Calculated properties

Within r2SCAN meta-GGA, β-Al2TiO5 (space group Cmcm) is found to have a formation energy of -3.29 eV/atom. Experimentally, it has a formation enthalpy of -2625.5 kJ/mol (298 K).
Within r2SCAN+rVV10, CuCd2AlS4 (space group I-4) is found to have a formation energy of -0.88 eV/atom.
Within PBE0, PbZrO4 (space group I41/a) is found to have a formation energy of -2.14 eV/atom.
Li7TaO6 (space group R3) was studied in r2SCAN meta-GGA, where its formation energy equals -2.38 eV/atom.
Within r2SCAN+U, Cs2NaCrF6 (space group R-3m) is found to have a formation energy of -3.14 eV/atom.
Within r2SCAN+rVV10, Sr2AuSb (space group Fm-3m) is found to have a formation energy of -1.06 eV/atom.
Within r2SCAN meta-GGA, DyNi2Ga (space group Pna21) is found to have a formation energy of -0.57 eV/atom.
Within r2SCAN meta-GGA, CaLa2Bi2 (space group I4/mmm) is found to have a formation energy of -1.05 eV/atom.
CuMgO2 (space group C2/m) was studied in r2SCAN meta-GGA, where its formation energy equals -1.82 eV/atom.
La2Au3Al4Ge (space group P4mm) was studied in r2SCAN meta-GGA, where its formation energy equals -0.79 eV/atom.
Within r2SCAN+rVV10, beryllium diphosphide (BeP2) (space group C2/c) is found to have a formation energy of -0.40 eV/atom.
Within r2SCAN+rVV10, ThHf2N4 (space group Cmcm) is found to have a formation energy of -1.98 eV/atom.
Within r2SCANh, Ba(SCN)Cl (space group P21/m) is found to have a formation energy of -1.32 eV/atom.
Th5CSb3 (space group P63/mcm) was studied in r2SCAN meta-GGA, where its formation energy equals -0.91 eV/atom.
Within HSE06 hybrid DFT, Ba2Cu2S3 (space group C2/m) is found to have a formation energy of -1.43 eV/atom.
C40 titanium disilicide (space group P6222) was studied in r2SCAN meta-GGA, where its formation energy equals -0.51 eV/atom. Experiment gives TiSi2 (Fddd) a formation enthalpy of -170 kJ/mol (give or take 0.029, by high-temperature calorimetry).
YNiGa4 (space group Cmcm) was studied in r2SCAN meta-GGA, where its formation energy equals -0.56 eV/atom.
Within r2SCAN meta-GGA, Zr2RuGa3 (space group Pm) is found to have a formation energy of -0.59 eV/atom.
Within r2SCAN meta-GGA, BiCuPtS3 (space group P212121) is found to have a formation energy of -0.47 eV/atom.
Within r2SCAN meta-GGA, FeCoAs (space group P-62m) is found to have a formation energy of -0.04 eV/atom.
Within r2SCAN meta-GGA, TmCrO3 (space group Pnma) is found to have a formation energy of -3.27 eV/atom.
W3Mo (space group Fm-3m) was studied in r2SCAN meta-GGA, where its formation energy equals 0.00 eV/atom.
Within r2SCAN+U, pyrochlore ferric fluoride is found to have a formation energy of -2.61 eV/atom. As measured, FeF3 (trigonal, R-3c) has a formation enthalpy of -1042 kJ/mol.
Within r2SCAN meta-GGA, La3Ta2N6 (space group I4/mmm) is found to have a formation energy of -1.65 eV/atom.
YGa6 (space group P4/nbm) was studied in r2SCAN meta-GGA, where its formation energy equals -0.35 eV/atom.
Within r2SCAN meta-GGA, Ca2GaSn (space group Amm2) is found to have a formation energy of -0.68 eV/atom.
BaSi2-type strontium digermanide was studied in r2SCAN meta-GGA, where its formation energy equals -0.56 eV/atom.
Within HSE06 hybrid DFT, BaSrMgTeO6 (space group F-43m) is found to have a formation energy of -2.33 eV/atom.
CuHgSeI (space group Pna21) was studied in r2SCAN+rVV10, where its formation energy equals -0.24 eV/atom.
Within r2SCAN meta-GGA, Rh3HgPbS2 (space group R-3m) is found to have a formation energy of -0.39 eV/atom.
Within r2SCAN meta-GGA, Ho6RuO12 (space group R-3) is found to have a formation energy of -3.32 eV/atom.
MgGe(BO3)2 (space group R-3) was studied in r2SCAN meta-GGA, where its formation energy equals -2.48 eV/atom.